DFT results

compound	symmetry	case	functional	calculated band gap [eV]	measured
Al4Ge2La2Rh (100)	I4/mmm	8.5 Å slab	HSE06	0.00	-
SSeSn	C2/c	freestanding sheet, 2-layer	rVV10	0.86	SSeSn (alloy, P-3m1): band gap 1.59 eV (nanostructure, diffuse reflectance)
CaMn2NP	Cmcm	-	PBEsol+DMFT	0.00	-
C3Ca3Se (11-20)	P-6m2	8.1 Å slab	HSE06	1.50	-
indium monotelluride (InTe)	I4/mcm	(101) surface, 5.4 Å slab	MS2	0.64	bulk InTe (I4/mcm): band gap 0.22 eV (polycrystal, optical absorption)
ordered W0.4Mo0.6S0.8Se1.2	Cm	-	r2SCAN+D3(BJ)-ATM	1.02	-
Hf5Ru6Sn	Immm	-	r2SCAN	0.00	-
CdSe3Zn2 (10-10)	P31m	6.1 Å slab	HSE06	2.86	-
Al2GaIn3P3Sb3	Pmm2	-	r2SCAN	0.39	-
InPd4Pt4	I4/mmm	-	LAK	0.00	-
AgZnZr4 (110)	P4/mmm	6.9 Å slab	BEEF-vdW	0.00	-
NiAg2Zn5	I4/mmm	-	HSE06	0.00	-